First-principles data

1. RhIrAl2 [Fm-3m]: GGA-PBEsol resistivity ρ at 300 K 5.3 μΩ-cm
2. Sn8Ga5KO16 [I-4, No. 82]: r²SCAN average volume per atom 21.6 Å3/atom
3. HfOsBe2 [Fm-3m]: r²SCAN average volume per atom 12.6 Å3/atom
4. ZrCuNaSe3 [Cmcm, No. 63]: HSE enthalpy of formation -1.23 eV atom⁻¹
5. Li3B2 [I41/amd]: GGA-PBEsol enthalpy of formation 0.07 eV atom⁻¹
6. ZrCl3 [C2/m, No. 12]: r2SCAN+rVV10 average volume per atom 25.5 Å3/atom
7. ThO(CO3) [P-6m2]: r2SCAN+rVV10 enthalpy of formation -2.75 eV atom⁻¹
8. Al2TiB4 [Immm, No. 71]: GGA-PBEsol enthalpy of formation -0.42 eV atom⁻¹
9. Na2Al2O7B2 [P-31c, No. 163]: r2SCAN+rVV10 calculated band gap 4.95 eV
10. TaBaNF4 [P4, No. 75]: r²SCAN average volume per atom 16.2 Å3/atom
11. ThSb2 [P4/nmm, No. 129]: r²SCAN average volume per atom 29.9 Å3/atom; vs measured: volume 28.97 Å³/atom (diffraction)
12. CuPd2Li [Fm-3m, No. 225]: r²SCAN enthalpy of formation -0.28 eV atom⁻¹
13. SrZnNF [P2/c]: r²SCAN magnetic moment per atom 0.00 Bohr magnetons per atom
14. C3N4 [Cmcm, No. 63]: r2SCAN+rVV10 calculated band gap 1.45 eV
15. CaKI3 [Cmcm, No. 63]: a fit to the RPA's screening (on r2SCAN's bands) range-separation parameter 1.17 Å⁻¹
16. VO2F·H2O [Cm, No. 8]: r2SCAN+rVV10 magnetic moment per atom 0.00 Bohr magnetons per atom